DFT results

* AlB₅Sb₆ in No. 38: PET-MAD-S 1.6+D3(BJ) (machine-learned potential) (remark: without LO-TO splitting) highest zone-center phonon frequency 802 cm⁻¹
* GaAlSb₂ in No. 160, -2.25% [0001] uniaxial strain: SevenNet-l3i5 (machine-learned potential) (remark: without LO-TO splitting) highest zone-center phonon frequency 271 cm⁻¹
* CuAlI₄, two-dimensional crystal, biaxial in-plane strain ε = -0.5%: DFT-PBE (remark: without LO-TO splitting) highest zone-center phonon frequency 292 cm⁻¹
* Pb₂HfTiO₆ in No. 99: PBEsol+U (remark: without LO-TO splitting) highest zone-center phonon frequency 771 cm⁻¹
* BiVC2 in R3m: DFT (LDA) (remark: without LO-TO splitting) highest zone-center phonon frequency 732 cm⁻¹
* BiSbSeTe₂ in No. 160: PBE+D3(BJ) (remark: without LO-TO splitting) highest zone-center phonon frequency 169 cm⁻¹
* InGaSe₂ in No. 186, -1.5% equibiaxial strain in (0001): r²SCAN+rVV10 (remark: without LO-TO splitting) highest zone-center phonon frequency 276 cm⁻¹
* tungsten(IV) selenide, two-dimensional crystal, biaxial in-plane strain ε = +1%: Stillinger-Weber (force field) (remark: without LO-TO splitting) highest zone-center phonon frequency 364 cm⁻¹
* indium trifluoride in No. 221, -1% equibiaxial strain in (110): DFT (LDA) (remark: doubtful; without LO-TO splitting) highest zone-center phonon frequency 612 cm⁻¹
* Zr2Ga in I4/mcm: DFT-PBEsol (remark: without LO-TO splitting) highest zone-center phonon frequency 236 cm⁻¹
* RuBi₂ in No. 58: PET-MAD-S 1.6 (machine-learned potential) (remark: without LO-TO splitting) highest zone-center phonon frequency 209 cm⁻¹
* tungstenite (tungsten(IV) sulfide) in No. 194: vdW-DF-C09 (remark: without LO-TO splitting) highest zone-center phonon frequency 436 cm⁻¹ [experiment: highest zone-centre phonon = 438.3 cm⁻¹ (powder, 300 K, infrared reflectance)]
* Ruddlesden-Popper Ba2SnO4 in I4/mmm, -3.6% biaxial strain in the (001) plane, other dimensions held: CHGNet 0.3.0+D3(BJ) (machine-learned potential) (remark: without LO-TO splitting) highest zone-center phonon frequency 691 cm⁻¹
* 1T-nickel ditelluride in No. 164: PBE+D3(BJ) (remark: without LO-TO splitting) highest zone-center phonon frequency 222 cm⁻¹
* tantalum monophosphide in No. 187: DFT-PBEsol (remark: without LO-TO splitting) highest zone-center phonon frequency 367 cm⁻¹ [experiment: TaP (I41md): highest zone-centre phonon = 411 cm⁻¹ (single crystal, Raman at room temperature)]
* Hf2Zr3S10, sheet, +2.4% biaxial strain in its plane: DFT-r2SCAN (remark: without LO-TO splitting) highest zone-center phonon frequency 331 cm⁻¹
* SnSiSe₄ in No. 82: MACE-MPA-0 (machine-learned potential) (remark: without LO-TO splitting) highest zone-center phonon frequency 371 cm⁻¹
* Zn₂SSe in No. 160: DFT-PBEsol (remark: without LO-TO splitting) highest zone-center phonon frequency 301 cm⁻¹
* thallium monoiodide, two-dimensional crystal: MACE-MPA-0 (machine-learned potential) (remark: without LO-TO splitting) highest zone-center phonon frequency 92 cm⁻¹
* Li₃SI in No. 146: DFT-PBE (remark: without LO-TO splitting) highest zone-center phonon frequency 462 cm⁻¹
* MoReS₄, two-dimensional crystal: MACE-MPA-0 (machine-learned potential) (remark: without LO-TO splitting) highest zone-center phonon frequency 439 cm⁻¹
* NiAs-type manganese monoselenide, +1% [11̄00] uniaxial strain: PET-OMat-S (machine-learned potential) (remark: without LO-TO splitting) highest zone-center phonon frequency 187 cm⁻¹
* HfSSe in No. 156: PET-OMAD-S+D3(BJ) (machine-learned potential) (remark: without LO-TO splitting) highest zone-center phonon frequency 309 cm⁻¹
* GeSi₂O₆ in No. 5, uniaxial ε_[100] = +3%, ε⊥ = 0: PET-OMat-S (machine-learned potential) (remark: without LO-TO splitting) highest zone-center phonon frequency 1097 cm⁻¹
* SnSb in P4/mmm, +1.5% uniaxial strain along [110], other dimensions held: PET-OMAD-S (machine-learned potential) (remark: without LO-TO splitting) highest zone-center phonon frequency 123 cm⁻¹
* cubic barium difluoride, -2% equibiaxial strain in (110): PW91 (remark: without LO-TO splitting) highest zone-center phonon frequency 252 cm⁻¹ [experiment: unstrained BaF2 (fluorite, Fm-3m): highest zone-centre phonon = 240.9 cm⁻¹ (single crystal, 300 K, Raman spectroscopy)]
* Zr₇NbN₈ in No. 12: SevenNet-l3i5 (machine-learned potential) (remark: without LO-TO splitting) highest zone-center phonon frequency 505 cm⁻¹
* lanthanum monoselenide in No. 225, with the lattice vectors of LaTe: DFT-PBE (remark: without LO-TO splitting) highest zone-center phonon frequency 118 cm⁻¹
* TlAlPAs in No. 156: PET-OMAD-S (machine-learned potential) (remark: without LO-TO splitting) highest zone-center phonon frequency 392 cm⁻¹
* TaTi₃Si₂Ge₂ in No. 47: MACE-MPA-0 (machine-learned potential) (remark: without LO-TO splitting) highest zone-center phonon frequency 330 cm⁻¹
* L10 PtPd in No. 123, -0.5% equibiaxial strain in (001): DFT-PBEsol (remark: without LO-TO splitting) highest zone-center phonon frequency 216 cm⁻¹
* CdHg4STe4 in Imm2: Stillinger-Weber (force field) (remark: without LO-TO splitting) highest zone-center phonon frequency 341 cm⁻¹